First-principles data

Formula & Symmetry & System & Theory & Remark & Average volume per atom [Å3/atom] & experiment \\
\hline
Ta$_4$ReWMnFe & #25 & - & PET-OMat-S (machine-learned potential) & - & 15.6 & - \\
Rb$_2$PdH$_6$ & #225 & -0.5% equibiaxial strain in (001) & PET-OMat-S+D3(BJ) (machine-learned potential) & - & 16.5 & - \\
MgCd$_2$SeTe$_2$ & #71 & - & DFT (PBEsol) & - & 25.1 & - \\
RhAg$_3$Pd$_2$ & #123 & - & DFT (r2SCAN) & - & 15.9 & - \\
Ba4Ni & Fdd2 & +1% biaxial strain in the (001) plane & GAM & - & 55.4 & - \\
Au3NbSe3Te & R3m & - & hybrid DFT (HSE06) & - & 28.9 & - \\
γ-manganese dioxide & #12 & - & DFT (r2SCAN) & not the ground state & 9.7 & volume = 9.73 Å³/atom (diffraction) \\
TaVPd & P4mm & at 1.5 GPa & PET-OMat-S (machine-learned potential) & - & 15.6 & - \\